Computed values

orthorhombic perovskite barium zirconium sulfide (100) (10.6 Å slab) was studied in DFT (PBEsol), where its calculated smallest valence-to-conduction band gap at the same k-point equals 0.935 eV. In the lab, bulk BaZrS3 (Pnma) shows a band gap of 1.78 eV (powder, diffuse reflectance). Within HSE06@PBE, Sn3S2Se4 (Cm, monoclinic) is found to have a calculated smallest valence-to-conduction band gap at the same k-point of 1.491 eV. Within PBE+D3(BJ), In2GaN3 (11-20) (P3m1, trigonal) (6.8 Å slab) is found to have a calculated smallest valence-to-conduction band gap at the same k-point of 0.878 eV. Within r2SCAN meta-GGA, silica (110) (C222_1, orthorhombic) (4.4 Å slab) is found to have a calculated smallest valence-to-conduction band gap at the same k-point of 6.404 eV. Experiment gives bulk SiO2 (P42/mnm) an optical gap of 8.75 eV (single crystal, 290 K, optical absorption threshold).